Computed values

Calculations on CoCu8 (I4/mmm) with PET-OMat-S (machine-learned potential) yield a shear modulus (Hill average) of 52.86 GPa, a Young's modulus (Hill average) of 141.6 GPa, an elastic constant C11 of 235.1 GPa, an elastic constant C12 of 76.17 GPa, an elastic constant C13 of 129.2 GPa and an elastic constant C33 of 183.1 GPa.
With DFT-PBEsol, we obtain for Zr₆C₂O (P4₂/mnm) a density of states within about 0.4 eV of the Fermi level of 0.597 states/eV per atom, a shear modulus (Hill average) of 87.85 GPa, a Young's modulus (Hill average) of 224.9 GPa, an elastic constant C11 of 243.0 GPa, an elastic constant C12 of 164.2 GPa and an elastic constant C13 of 97.65 GPa.
With MACE-MPA-0 (machine-learned potential), we obtain for HfZrFe4 (P-3m1) (on the lattice of HfTiFe4) a shear modulus (Hill average) of 62.59 GPa, a Young's modulus (Hill average) of 169.0 GPa, an elastic constant C11 of 272.0 GPa, an elastic constant C12 of 145.4 GPa, an elastic constant C13 of 136.8 GPa and an elastic constant C33 of 308.1 GPa.
Calculations on GeSi13 (Cm) (-1.6% uniaxial strain along [010]) with DFT-PBEsol yield a volume of 20.1 Å³/atom.
Calculations on Zr3TaMo8 (R3m) with SevenNet-0 (machine-learned potential) yield a lowest optical phonon at the zone centre (negative if imaginary) of 65.71 cm⁻¹.
With SevenNet-0 (machine-learned potential), we obtain for Cu₃TeO₃F₃ (R3) a volume of 12.6 Å³/atom.
Calculations on Mg₄In₃Cd (P4/mmm) with AM05 yield a calculated band gap of 0.00 eV.
With DFT-PBEsol, we obtain for Ba2Pt4GeSb3 (P-4m2) a formation energy of -0.79 eV/atom.
Calculations on Fe₃Al₂Ga (P3̄m1) with hybrid DFT (HSE06) yield a calculated band gap of 0.00 eV.
Calculations on PbMg₂Se₂Te (Immm) (uniaxially strained by +0.75% along [001]) with GLLB-SC yield a hole mass (harmonic mean over directions) of 0.163 m_e.
Calculations on Mg₂Al₂S₂Se₃ (P3̄m1) with rev-vdW-DF2 yield an electron effective mass of 0.20 m_e.
Calculations on TiCr₂NbO₈ (C222) (under 1.5 GPa pressure) with vdW-DF-cx yield a magnetic moment of 0.42 μB/atom.
Calculations on Ta₃B₄ (Immm) (uniaxially strained by -1.5% along [001]) with DFT (r2SCAN) yield a lattice constant a of 3.142 Å, a lattice constant b of 3.306 Å, a lattice constant c of 13.81 Å, a density of 13.57 g/cm³, a mean distance to the nearest neighbour of 2.054 Å and a shortest distance from B to its first shell of neighbours of 1.773 Å. Experimentally, Ta3B4 (Immm) has a = 3.133 Å (on the paper's own axes). Experimentally, unstrained Ta3B4 (δ, orthorhombic, Immm) has a density of 13.6 g/cm³ (theoretical density).
With DFT (r2SCAN), we obtain for Ni₅In₂ (Cccm) ((001)-plane biaxial strain: -1.5%) a density of states within about 0.4 eV of the Fermi level of 0.894 states/eV per atom, an energy relative to the unstrained cell of 4.625 meV/atom and a mean in-plane stress, positive in tension of -3.890 GPa.
Calculations on PtNi (Pmmn) (ε = +2% along [001], all other strain components zero) with EAM (force field) yield an energy relative to the unstrained cell of 4.072 meV/atom and a uniaxial stress, positive in tension of 5.093 GPa.
Calculations on Hf3ZrC2 (C2/m) with OFR2 yield a density of states within about 0.4 eV of the Fermi level of 0.552 states/eV per atom.
Calculations on C16H24Cl4CuN2 (C2) with DFT (r2SCAN) yield a magnetic moment of 0.02 μB/atom.
Calculations on La₄CoBiSb (Amm2) with DFT (r2SCAN) yield a volume of 30.4 Å³/atom.
With r2SCAN+rVV10, we obtain for matlockite-type bismuth oxybromide an electron effective mass of 0.37 m_e.
Calculations on Co₂Pt (P3̄m1) ((0001)-plane biaxial strain: +2%) with MACE-MPA-0 (machine-learned potential) yield a volume of 13.3 Å³/atom.
Calculations on Ru₆AlSi (P4/mmm) with PET-OMat-S (machine-learned potential) yield a volume of 13.8 Å³/atom.
With PET-OMat-S (machine-learned potential), we obtain for Hf4NbWN6 (Amm2) a shear modulus (Hill average) of 152.5 GPa, a Young's modulus (Hill average) of 387.8 GPa, a Poisson's ratio (Hill average) of 0.272, a longitudinal speed of sound in a polycrystal of 6.072 km/s, a transverse speed of sound in a polycrystal of 3.399 km/s and an elastic Debye temperature of 502.4 K.
Calculations on yttrium oxide (R3̄c) with SevenNet-0 (machine-learned potential) yield a formation energy of -3.54 eV/atom. In experiments on Y2O3 (cubic, Ia-3), the formation enthalpy is -455.4 kcal/mol (298 K).
With DFT (LDA), we obtain for cubic potassium hexachlorotellurate (Fm3̄m) (constrained to the Rb₂TeCl₆ lattice) a calculated smallest direct gap of 2.550 eV.